crystal  symmetry  functional  remark  result  experiment
Na7Co2O6  C2/c, no. 15  vdW-DF-cx  in its own antiferromagnetic order  total magnetic moment per atom 0.00 μB per atom  -
Cd2SiO4  Fddd  SCAN, Reuss's bound, as under hydrostatic pressure  -  B0 123 GPa  bulk modulus 119.5 GPa (by diffraction, on a single crystal)